Formula  Space group  Functional  Bulk modulus K [GPa]  observed
Ir20 Y23  P-3m1  LDA  128  -
Mg20 Sb13  P-1  r2SCAN+rVV10  31  -
O24 P6 Sn5 Zn1  R3  r2SCAN  53  -
O5 S1 Te1  P2<sub>1</sub>2<sub>1</sub>2<sub>1</sub>  r2SCAN+rVV10  23  -
B3 O6 Y1  Pbcn  r2SCAN  124  -
Ba1 F6 Mo1  P-1  r2SCAN  42  -
Mn1 Si3 Ta4  I4/mcm  r2SCAN  210  -
Al2 H3 N3  Cmc2<sub>1</sub>  r2SCAN  65  -
Al2 As2 Cs2 Ni5 O14  P-1  r2SCAN+U+rVV10  80  -
N1 Sc1 V1  P4/nmm  r2SCAN  181  -
C14 MgCo<sub>2</sub>  P6<sub>3</sub>/mmc  r2SCAN  124  -
wurtzite GeSi  P63mc  r2SCAN+rVV10  86  -
Ag1 S4 Si1 Tl1 Zn1  I-4  r2SCAN+rVV10  53  -
ordered Sn<sub>0.125</sub>Ge<sub>0.5</sub>Si<sub>0.375</sub>  P-43m  r2SCAN  75  -
Sr3P2O  P4/mbm  r2SCAN+rVV10  66  -
Br18 Cs6 Na1 Pb5  P-1  r2SCAN+rVV10  20  -
B1 Mo1 Os1 W1  Cmc2<sub>1</sub>  r2SCAN  341  -
Bi1 Ce8 O24 Th3  P-3m1  r2SCAN  187  -
I1 Mg1 P1 Sr1  P3m1  r2SCAN  39  -
In2 Se3  I4<sub>1</sub>/amd  r2SCAN+rVV10  48  In2 Se3 (beta' (monoclinic, layered), C2/m): bulk modulus 41.7 GPa (powder, synchrotron XRD in diamond anvil cell)
W7As2  I4/mmm  r2SCAN  95  -
ScHf6N8  Fm-3m  r2SCAN  254  -
Mo2SbAs3Te4  P3m1  r2SCAN+rVV10  32  -
Ca8Gd15AuO32  C2/m  r2SCAN  111  -
SrGa4O7  P63/m  r2SCAN  148  -
Ga2 Ge2 Se16 Sr6 Zn3  I2<sub>1</sub>3  r2SCAN+rVV10  45  -
C1 N1 Ti2  R-3m  r2SCAN  281  -
YSb5O14  P21  r2SCAN  149  -
Cs2HgO2  I4/mmm  r2SCAN+rVV10  28  -
Al1 As1 Ge1 O6  P1  r2SCAN+rVV10  40  -
C31 Si33  Pm  r2SCAN  219  -
As1 Ni2 Sn1  Pbcm  r2SCAN+rVV10  143  -